Simulation summary

- As9S7 (space group P1): r²SCAN+rVV10 volume 25.4 Å³/atom
- Sn7Nb12O44 (space group P-1, no. 2): DFT-r2SCAN volume 12.2 Å³/atom
- LuZrBe2Si2 (space group P-3m1): DFT-r2SCAN volume 15.3 Å³/atom
- OsW23N48 (space group C222): r²SCANh volume 20.5 Å³/atom
- Ti3V3C5 (space group Cm, no. 8): DFT-r2SCAN volume 10.4 Å³/atom
- PdSi23O48 (space group C2, no. 5): DFT-r2SCAN volume 12.8 Å³/atom
- YSc7V7O28(NO4) (space group Fmm2, no. 42): DFT-HSE06 volume 11.6 Å³/atom
- ordered NbFeGe0.5Si0.5 (space group Pmc2_1, no. 26): DFT-r2SCAN volume 14.3 Å³/atom
- Ba2SnTe4 (space group Ama2): r²SCAN+rVV10 volume 40.2 Å³/atom
- hexagonal perovskite Ba5Ta4O15: DFT-r2SCAN volume 14.4 Å³/atom; vs observed: volume = 14.29 Å³/atom (298 K, diffraction)
- ScInSe3 (space group R3m, no. 160): r²SCAN+rVV10 volume 25.0 Å³/atom
- purple plague (AuAl2) (space group Fm-3m): DFT-r2SCAN volume 18.1 Å³/atom; vs observed: volume = 18.00 Å³/atom (diffraction)